Q: What does PET-MAD-S 1.6 (machine-learned potential) give for Zr2AgIn (space group P4/mmm) (remark: without LO-TO splitting)?
A: The highest zone-center phonon is 176 cm⁻¹.

Q: What does r2SCAN give for tetragonal In2GaP2As (space group I-4m2) (+3% (001) biaxial strain) (remark: without LO-TO splitting)?
A: The highest zone-center phonon is 316 cm⁻¹.

Task: estimate the PBEsol result for MoFeCoPb (space group F-43m) (on the lattice of CrFeCoPb) (remark: without LO-TO splitting).
Answer: highest zone-center phonon 223 cm⁻¹

Task: estimate the PBEsol result for trigonal Hf2NbC3 (space group P-3m1) ([0001] axis strained uniaxially by +1.6%) (remark: without LO-TO splitting).
Answer: highest zone-center phonon 636 cm⁻¹

Q: What does HSE06+D3(BJ) give for monoclinic ZrTeS4 (space group P2/m) (remark: without LO-TO splitting)?
A: The highest zone-center phonon is 332 cm⁻¹.

Q: What does r2SCAN give for orthorhombic Co4ZrTaSi4 (space group Cmmm) (-1.6% (001) biaxial strain) (remark: without LO-TO splitting)?
A: The highest zone-center phonon is 579 cm⁻¹.

Q: What does r2SCAN give for trigonal ordered MgS0.5Te0.5 (space group P3m1) (remark: without LO-TO splitting)?
A: The highest zone-center phonon is 346 cm⁻¹.

Q: What does PET-OMAD-S (machine-learned potential) give for hexagonal ordered Si0.5Sn0.5 (space group P6_3mc) (-1% (0001) biaxial strain) (remark: without LO-TO splitting)?
A: The highest zone-center phonon is 346 cm⁻¹.

Q: What does HSE06+D3 give for orthorhombic YTeI (space group Pmmn) (remark: without LO-TO splitting)?
A: The highest zone-center phonon is 186 cm⁻¹.

Q: What does PBEsol give for cubic Ag7Sn (space group Fm-3m) (+1% (111) biaxial strain) (remark: without LO-TO splitting)?
A: The highest zone-center phonon is 171 cm⁻¹.

Task: estimate the PBEsol result for orthorhombic YGa3N4 (space group Pmm2) (remark: without LO-TO splitting).
Answer: highest zone-center phonon 677 cm⁻¹

Q: What does PBEsol give for orthorhombic ordered Ge1.5Si1.5C (space group Pmm2) (remark: without LO-TO splitting)?
A: The highest zone-center phonon is 614 cm⁻¹.

Task: estimate the PBEsol result for trigonal In3Al2GaSb6 (space group P31m) (+1.5% (0001) biaxial strain) (remark: without LO-TO splitting).
Answer: highest zone-center phonon 291 cm⁻¹

Q: What does r2SCAN give for triclinic CaMgTl2BrCl5 (space group P1) (at a pressure of 2 GPa) (remark: without LO-TO splitting)?
A: The highest zone-center phonon is 315 cm⁻¹.

Q: What does r2SCAN give for orthorhombic CaCu2GeS4 (space group I222) (remark: without LO-TO splitting)?
A: The highest zone-center phonon is 393 cm⁻¹.

Q: What does Hartree-Fock give for rhombohedral LiFeSn2O6 (space group R3) (remark: not the ground state; without LO-TO splitting)?
A: The highest zone-center phonon is 768 cm⁻¹.

Q: What does PBEsol give for tetragonal Ba2Al7Sn (space group P-4m2) (remark: without LO-TO splitting)?
A: The highest zone-center phonon is 347 cm⁻¹.

Q: What does PBEsol give for PdPt7Si4 (space group I-42m) (remark: without LO-TO splitting)?
A: The highest zone-center phonon is 436 cm⁻¹.

Q: What does PBEsol give for MgAl2O4 spinel (-2.4% (111) biaxial strain) (remark: without LO-TO splitting)?
A: The highest zone-center phonon is 779 cm⁻¹.
In experiments on unstrained MgAl2O4 (cubic spinel, Fd-3m), the highest zone-centre phonon is 768 cm⁻¹ (single crystal, confocal Raman).

Q: What does optPBE-vdW give for cubic CaSiO3 perovskite (space group Pm-3m) (+4.5% biaxial strain in (110), no Poisson relaxation) (remark: without LO-TO splitting)?
A: The highest zone-center phonon is 622 cm⁻¹.

Q: What does SevenNet-0 (machine-learned potential) give for monoclinic Nb2Ti2CN3 (space group P2/m) (remark: without LO-TO splitting)?
A: The highest zone-center phonon is 682 cm⁻¹.

Task: estimate the r2SCAN result for tetragonal CuIn2AsSe2 (space group I-4m2) (+3% (001) biaxial strain) (remark: without LO-TO splitting).
Answer: highest zone-center phonon 215 cm⁻¹

Q: What does PBEsol give for monoclinic NaLa2CsTe4 (space group P2/m) (remark: without LO-TO splitting)?
A: The highest zone-center phonon is 149 cm⁻¹.

Task: estimate the HSE06 result for cubic HfRuSn (space group F-43m) (remark: without LO-TO splitting).
Answer: highest zone-center phonon 153 cm⁻¹